HfZrV$_{10}$ in C2/m | PBEsol | formation energy per atom: 0.1 eV per atom
TiRuAs in P$\bar{6}$2m | PET-OMat-S (machine-learned potential) | elastic constant C$_{44}$: 60.73 GPa | VRH Poisson's ratio: 0.331 | longitudinal wave velocity of the polycrystalline aggregate: 5.868 km s⁻¹ | speed of sound (shear waves, polycrystal): 2.950 km s⁻¹ | θ$_{D}$ from elastic constants: 398.0 K
MgAgP in P4/nmm | r2SCANh | calculated bandgap energy: 0.4 eV
CuAu-ordered CuInS$_{2}$ in P$\bar{4}$m2, biaxial ε$_{∥}$ = +1.5%, (110) plane | r2SCAN (remark: without LO-TO splitting) | highest Γ-point phonon frequency: 302 cm-1 [experimental value: unstrained CuInS2 (I-42d): highest zone-centre phonon 328 cm⁻¹ (infrared spectroscopy)]
NbNi$_{2}$ in P6/mmm, using the MoNi$_{2}$ cell parameters | BEEF-vdW (remark: doubtful) | lowest zone-centre optic mode frequency (negative when imaginary): -40.51 cm-1
SnGe$_{3}$Si$_{6}$ in Imm2 | HSE06 | calculated direct gap E$_{g}$,dir: 0.599 eV
Cd$_{2}$Zn$_{3}$S$_{2}$Te$_{3}$ in R3m | N12 | volume per atom: 27 Å^3/atom
VNb$_{2}$C$_{2}$ in R$\bar{3}$m | BEEF-vdW | density of states within about 0.2 eV of the Fermi energy: 0.457 states/eV per atom
FeN2 in Pnnm | PBEsol | lowest zone-centre optic mode frequency (negative when imaginary): 260.1 cm-1
Cu$_{2}$NiSiO$_{4}$ in P2/m | vdW-DF-cx | effective mass of electrons: 1.68 mₑ
Ti$_{5}$VNiPd in Pmm2, +4.5% (100) biaxial strain, out-of-plane dimension fixed | r2SCAN | lowest zone-centre optic mode frequency (negative when imaginary): 117.8 cm-1
Pb$_{3}$SeTe$_{2}$ in P$\bar{3}$m1 | optB88-vdW (remark: doubtful: it includes the strain energy of another functional's geometry) | formation energy per atom: -0.5 eV per atom
W$_{2}$VSi$_{2}$Ge in Cmmm, using the Ti$_{2}$VSi$_{2}$Ge cell parameters | LDA | density of states within about 0.2 eV of the Fermi energy: 0.692 states/eV per atom
AgCd$_{2}$InS$_{4}$ in I$\bar{4}$2m | r2SCAN | crystal density: 4.778 g/cm3 | nearest-neighbor distance averaged over all atoms: 2.505 Å | length of lattice vector a: 5.893 Å | unit-cell parameter c: 11.52 Å | average distance from the Cd site to its 4 nearest neighbors: 2.546 Å
YZrF6 in Fm-3m, on the lattice of ScZrF6 | r2SCAN | density of states within about 0.2 eV of the Fermi energy: 0.721 states/eV per atom
Sc$_{3}$Al$_{2}$N$_{5}$ in R$\bar{3}$m | r2SCAN | lowest zone-centre optic mode frequency (negative when imaginary): 124.1 cm-1 | isotropic average of the lattice thermal conductivity tensor at 300 K: 19.38 W m⁻¹ K⁻¹ | 300 K lattice thermal conductivity (LTC) transverse to the c axis: 20.32 W m⁻¹ K⁻¹ | isotopically pure lattice thermal conductivity κ$_{pure}$ at 300 K, averaged over x, y and z: 19.39 W m⁻¹ K⁻¹
Hf4N in Pm-3m, -0.75% uniaxial strain along [001] | SCAN+rVV10 | density of states within about 0.2 eV of the Fermi energy: 0.813 states/eV per atom | total energy per atom referenced to zero strain: 0.584 meV atom⁻¹ | stress along the uniaxial loading direction (positive for tension): -1.436 GPa
SrAu5 in F-43m | AM05 | calculated bandgap energy: 0.0 eV
GeSn$_{3}$ in I$\bar{4}$2d | MACE-MPA-0 (machine-learned potential) | lowest zone-centre optic mode frequency (negative when imaginary): 32.29 cm-1
TaAuCuZn in F$\bar{4}$3m | PET-OMat-S (machine-learned potential) | formation energy per atom: 0.0 eV per atom
RbTlIn$_{2}$Se$_{2}$ in P$\bar{1}$ | HSE06 (remark: doubtful: the cell and its end members may not have kept one structure) | excess enthalpy over a mechanical mixture of Cmcm RbInSe and Cmcm TlInSe: -9.016 meV atom⁻¹
LiTaOsGe in F$\bar{4}$3m | HSE06 | calculated bandgap energy: 1.2 eV
HgZn$_{3}$Se$_{4}$ in P$\bar{4}$3m, using the HgZn$_{3}$S$_{4}$ cell parameters | PBEsol (remark: doubtful) | average ε$_{∞}$: 8.341 | n$_{∞}$ (orientational average): 2.888
Mg$_{3}$BN$_{3}$ in P4/mmm, P4/mmm starting geometry | r2SCAN (remark: doubtful: the k-mesh, or the interpolation on it, may be too coarse) | κ$_{L}$,c(300 K): 12.86 W m⁻¹ K⁻¹
Mg$_{4}$S$_{2}$SeTe in Amm2 | r2SCAN | lowest zone-centre optic mode frequency (negative when imaginary): 52.48 cm-1
Si$_{3}$SnO$_{6}$ in R$\bar{3}$m | r2SCAN | calculated bandgap energy: 0.3 eV
rhombohedral LaAlO$_{3}$, uniaxial strain ε = +1% along [11$\bar{2}$0] | r2SCAN | average transverse strain: -0.245 %
B$_{4}$N$_{2}$PAs in P3m1, at 3 GPa | PBEsol | lowest zone-centre optic mode frequency (negative when imaginary): 128.1 cm-1
NdInOSe$_{2}$ in P4/nmm, at 4.5 GPa | r2SCAN | density of states within about 0.2 eV of the Fermi energy: 0.897 states/eV per atom | spin polarization ratio near the Fermi energy: 95.12 % | largest single-site spin moment (m$_{max}$): 2.691 Bohr magnetons
MgHg$_{3}$S$_{2}$Se$_{2}$ in R$\bar{3}$m | r2SCAN | crystal density: 8.157 g/cm3 | nearest-neighbor distance averaged over all atoms: 2.764 Å | length of lattice vector a: 3.917 Å | unit-cell parameter c: 38.99 Å | average distance from the Hg site to its 6 nearest neighbors: 2.827 Å
Cs$_{2}$AgBiBr$_{6}$ in Fm$\bar{3}$m | HSE06 | volume per atom: 37 Å^3/atom
NaLa2TaO6 in P21/c, -1.6% biaxial strain in the (010) plane | r2SCAN | length of lattice vector a: 5.601 Å | b-axis lattice constant: 6.064 Å | unit-cell parameter c: 9.725 Å | crystal density: 7.033 g/cm3 | nearest-neighbor distance averaged over all atoms: 2.091 Å | min. Na–1NN distance: 2.277 Å